{"compound": "Ti5NbC3", "space_group": "C2/m", "method": "r2SCAN+rVV10", "shear modulus of elasticity [GPa]": 68, "elastic modulus [GPa]": 177}
{"compound": "CuIn2AsS2", "space_group": "I-4m2", "method": "r2SCAN", "net magnetic moment μ [μB per atom]": 0.00}
{"compound": "TiVW2", "space_group": "Immm", "method": "r2SCAN", "heat of formation [eV atom⁻¹]": -0.03}
{"compound": "Sc4O5", "space_group": "I4/m", "system": "(100) slab", "method": "r2SCAN", "WF [eV]": 2.79}
{"compound": "rock-salt SrTe", "space_group": "Fm-3m", "method": "HSE06 with spin-orbit coupling where it matters, over all directions", "me* [m_0]": 0.35}
{"compound": "α-GeTe", "method": "HSE06", "hole density-of-states effective mass (HSE06) [m_0]": 0.83, "Nv*K* for holes (HSE06)": 8.3, "HSE06 hole effective mass along the lightest direction [m_0]": 0.19, "largest principal hole effective mass (HSE06) [m_0]": 0.25, "minimum same-k energy spacing between the topmost valence band and the next near the valence band maximum in HSE06 [eV]": 1.40, "assured valence-band Fermi surface complexity factor Nv*K* from HSE06": 8.3}
{"compound": "MnMoN2", "space_group": "Pbcm", "system": "(110) slab", "method": "r2SCAN", "surface energy σ [J/m2]": 2.33}
{"compound": "foordite (SnNb2O6)", "method": "r2SCAN+rVV10", "net magnetic moment μ [μB per atom]": 0.00}
{"compound": "Cd5ZnO6", "space_group": "C2/m", "method": "HSE06", "calculated smallest direct band-gap energy Eg,dir [eV]": 1.07, "calculated band gap in the presence of spin-orbit coupling [eV]": 1.02, "expt.": "Cd5ZnO6 (alloy, Fm-3m): optical gap = 2.88 eV (film, optical absorption)"}
{"compound": "CsZnScS3", "space_group": "Cmcm", "method": "r2SCAN", "average volume per atom [Å³/atom]": 25.2}
{"compound": "La2WN3", "space_group": "C2/c", "system": "temperature: 300", "method": "Boltzmann equation in r2SCAN", "mean phonon Γ/ω at 300 K (r2SCAN BTE) [%]": 1.25, "fraction of the phonon thermal conductivity carried by interband tunneling at 300 K (r2SCAN BTE) [%]": 3.59}
{"compound": "Hf2CuSi2", "space_group": "P4/mbm", "system": "(201) slab", "method": "r2SCAN", "WF [eV]": 4.27}
{"compound": "zircon-type ErVO4", "method": "HSE06", "remark": "4f levels left out", "calculated smallest direct band-gap energy Eg,dir [eV]": 4.58}
{"compound": "Mn2Pd4AlSn", "space_group": "R-3m", "system": "gap: HSE06", "method": "Meep, on r2SCAN", "mask-induced best-focus difference between two pitches [nm]": 6.9, "photomask dense-line image contrast [%]": 96.1}
{"compound": "Al2AsP", "space_group": "P-4m2", "method": "ensemble Monte Carlo (on r2SCAN's valleys corrected by HSE06)", "relative decrease in electron velocity between the peak-velocity field and twice that field [%]": 13, "maximum electron drift velocity [10⁷ cm/s]": 1.69, "field E at which electron vd reaches 90% of v_max [kV/cm]": 39, "μe along the field (Monte Carlo) [cm²/Vs]": 1100, "average electron energy at 100 kV/cm [eV]": 0.334, "average electron velocity over the first 50 nm at 100 kV/cm [10⁷ cm/s]": 2.13}
{"compound": "distorted infinite-layer CaFeO2", "method": "r2SCAN+U", "shear modulus of elasticity [GPa]": 48, "elastic modulus [GPa]": 126}
{"compound": "Ca5Ge3F", "space_group": "I4/mcm", "method": "r2SCAN", "shear modulus of elasticity [GPa]": 34, "elastic modulus [GPa]": 83}
{"compound": "ordered Cd0.2Zn0.8O", "space_group": "P3m1", "method": "r2SCAN", "average volume per atom [Å³/atom]": 12.6}
{"compound": "Pr8Ru3Ir2", "space_group": "C2/m", "method": "Meep, on r2SCAN", "wire grid polarizer contrast ratio at 365 nm [dB]": 30.2, "WGP transmission T (λ = 365 nm) [%]": 67}
{"compound": "Ag2O3", "space_group": "Fdd2", "method": "HSE06", "calculated smallest direct band-gap energy Eg,dir [eV]": 1.96, "calculated band gap in the presence of spin-orbit coupling [eV]": 1.71}
{"compound": "SmCuAl", "space_group": "P-62m", "method": "PBEsol", "shear modulus of elasticity [GPa]": 37, "elastic modulus [GPa]": 97}
{"compound": "CaGa2O4", "space_group": "Fd-3m", "method": "r2SCAN+U", "net magnetic moment μ [μB per atom]": 0.00}
{"compound": "Mg3Se2S", "space_group": "P-3m1", "method": "a fit to the RPA's screening (on r2SCAN's bands)", "inverse range of the dielectric screening [Å⁻¹]": 1.24}
{"compound": "ThPd5Ag2", "space_group": "I4/mmm", "system": "(116) surface", "method": "r2SCAN+rVV10", "WF [eV]": 4.07}